First-principles data

Crystal & Symmetry & Case & Functional & Remark & Result & experiment \\
\hline
NiAs-type chromium monotelluride & - & - & PBE & - & density of states within about 0.4 eV of the Fermi level 0.669 states/eV per atom; spin polarisation near the Fermi level 33.35 %; largest spin moment on one atom 3.034 μB & ordered moment 2.45 μB (NiAs type, for Cr) \\
HfTiPd2Cd2Zn2 & Pmm2 & 2 + 2 superlattice & PBEsol & - & formation energy -0.24 eV per atom & - \\
GeSSe & - & 2D sheet, two layers, turned 180°, S over Se & PBE+D3(BJ) & - & binding energy of the two layers 0.224 J/m² & - \\
Mg3AsP & Cmme & 1 + 1 superlattice & GLLB-SC & - & theoretical band gap 1.58 eV & - \\
HfSnCl8 & P2 & 1 + 1 superlattice & PBE+D3(BJ) & - & volume 27.4 Å³ per atom & - \\
Mo$_{2}$N$_{4}$TiV & P-6m2, hexagonal & 1 + 1 superlattice & revTPSS & - & density of states within about 0.4 eV of the Fermi level 0.309 states/eV per atom & - \\
SrTiO3 & P4mm & - & HSE06 & - & theoretical band gap 3.27 eV & SrTiO3 (Pm-3m): band gap 3.2 eV (powder, photoelectrochemical photocurrent spectrum) \\
PdPtS$_{2}$Te$_{2}$ & Pm, monoclinic & - & r2SCAN & - & theoretical band gap 0.00 eV & - \\
CNbSTa & Imm2, orthorhombic & - & PBE+rVV10L & doubtful: it includes the strain energy of another functional's geometry & formation energy -0.70 eV per atom & - \\
Sn2GeSiO8 & Pm & - & SevenNet-0 (machine-learned potential) & - & volume 10.7 Å³ per atom & - \\
BaAsP & P6/mmm & 1 + 1 superlattice & SCAN & - & density of states within about 0.4 eV of the Fermi level 0.412 states/eV per atom & - \\
Ir$_{4}$RuTiW$_{2}$ & Pmm2, orthorhombic & 1 + 1 superlattice & PBEsol & - & volume 14.4 Å³ per atom & - \\
MoS$_{4}$V & P-6m2, hexagonal & - & vdW-DF-cx & - & magnetic moment 0.08 μB per atom & - \\
CdHgSe$_{2}$Te$_{2}$Zn$_{2}$ & Pc, monoclinic & 2 + 2 superlattice & r2SCAN & doubtful: it includes the strain energy of another functional's geometry & formation energy -0.55 eV per atom & - \\
ZrTe2 & - & sheet, two layers, turned 180°, Te over a deeper Te & optB88-vdW & - & work function 5.01 eV & - \\
Cr$_{2}$Se$_{2}$Te & - & 2D sheet, two layers, parallel, Te over a deeper Se & LDA+U & doubtful & work function 5.88 eV & - \\
Bi$_{2}$SeTe$_{2}$ & - & 2D sheet, two layers, parallel, Te over Se & r2SCAN & - & theoretical smallest direct gap 0.726 eV & - \\
CoFeNi$_{2}$Pd$_{2}$Pt$_{2}$ & Pmmm, orthorhombic & 1 + 1 superlattice & EAM (force field) & - & volume 12.9 Å³ per atom & - \\
C$_{2}$SiTi & P6$_{3}$mc, hexagonal & - & PBEsol & - & formation energy -0.07 eV per atom & - \\
gallium(II) sulfide & - & 2D sheet, two layers, turned 180°, S over Ga & HSE06@PBE & - & theoretical band gap 2.82 eV & - \\
S$_{2}$SiTa$_{2}$ & - & 2D sheet, two layers, turned 180°, S over S & rev-vdW-DF2 & - & density of states within about 0.2 eV of the Fermi level 0.353 states/eV per atom & - \\
Ga$_{2}$SeTe & - & 2D sheet & PBE+D3 & doubtful & ionization energy 5.01 eV & - \\
Ge$_{2}$O$_{8}$SiSn & P1, triclinic & 2 + 2 superlattice & PBEsol & - & volume 15.5 Å³ per atom & - \\
WMoSe2S2 & P-6m2 & 2 + 2 superlattice & LDA & - & electron effective mass 0.47 electron masses & - \\